Simulation summary

Crystal	Symmetry	Case	experiment	Functional	Theoretical Eg [eV]
tetragonal perovskite PbTiO3	-	+1.6% isotropic strain within the (001) plane	-	mBJ	2.23
AgGaSeS	No. 24	-	AgGaSeS (alloy, I-42d): band gap = 2.33 eV (nanostructure, UV-vis absorption edge extrapolation)	PBE0	2.29